In experiments on ZrRu (Pm-3m), the formation enthalpy is -137 kJ/mol (calorimetry). When B2 ZrRu (space group No. 221) is calculated with r2SCAN, the formation energy from the elements is -0.72 eV/atom.

We ran r2SCAN on Y7InV8O32 (space group I-4) and found that its formation energy from the elements is -3.14 eV/atom.

When PbAl2Ge2O8 (space group P-3) is calculated with r²SCAN+rVV10, the formation energy from the elements is -2.33 eV/atom.

When ZrTa2N (space group No. 129) is calculated with r2SCAN, the formation energy from the elements is -0.95 eV/atom.

When Zr2TiC3 (space group No. 164) is calculated with PBEsol, the formation energy from the elements is -0.87 eV/atom.

As measured, TbPO4 (I41/amd) has a formation enthalpy of -1969 kJ/mol (powder, 298.15 K, oxide-melt solution calorimetry). When tetragonal TbPO4 is calculated with r2SCAN, the formation energy from the elements is -3.31 eV/atom.

When Gd3TlO (space group Pm-3m) is calculated with r2SCAN, the formation energy from the elements is -1.46 eV/atom.

We ran r2SCAN on La2PtCu3 (space group No. 69) and found that its formation energy from the elements is -0.51 eV/atom.

We ran r2SCAN on Sc3TaN4 (space group No. 65) and found that its formation energy from the elements is -2.00 eV/atom.

When NiAs2O6 (space group No. 162) is calculated with r2SCAN, the formation energy from the elements is -1.31 eV/atom.

When TiGa3 (space group Pm-3m) is calculated with r2SCAN, the formation energy from the elements is -0.33 eV/atom.

When LiMgPdSb (space group F-43m) is calculated with r2SCAN, the formation energy from the elements is -0.49 eV/atom.

We ran r²SCAN+rVV10 on AgCuIn2Sn2S8 (space group C2221) and found that its formation energy from the elements is -0.59 eV/atom.

We ran r²SCAN+rVV10 on HfRh4In3 (space group No. 123) and found that its formation energy from the elements is -0.71 eV/atom.

When BiGaTe2 (space group R3m) is calculated with r2SCAN, the formation energy from the elements is -0.16 eV/atom.

We ran r²SCAN+rVV10 on Y2NiGa (space group No. 11) and found that its formation energy from the elements is -0.53 eV/atom.

When BaAu2As4 (space group Fddd) is calculated with r²SCAN+rVV10, the formation energy from the elements is -0.50 eV/atom.

When ordered Sc2Sn0.125Ge1.875O7 (space group No. 166) is calculated with r2SCAN, the formation energy from the elements is -2.76 eV/atom.

Experimentally, Mn4Si7 (P-4c2) has a formation enthalpy of -308.5 kJ/mol (298 K). We ran r2SCAN on Mn4Si7 (space group P-4c2) (no spin) and found that its formation energy from the elements is -0.24 eV/atom.

When Y2GaC (space group No. 194) is calculated with r2SCAN, the formation energy from the elements is -0.45 eV/atom.

We ran r²SCAN+rVV10 on Tl2Te5 (space group C2/m) and found that its formation energy from the elements is -0.15 eV/atom.

When Li4Sc2O5 (space group R3m) is calculated with r2SCAN, the formation energy from the elements is -2.83 eV/atom.

When CdTa2O6 (space group No. 60) is calculated with r²SCAN+rVV10, the formation energy from the elements is -2.79 eV/atom.

We ran r²SCANh on Bi23GaGe2O40 (space group P1) and found that its formation energy from the elements is -1.34 eV/atom.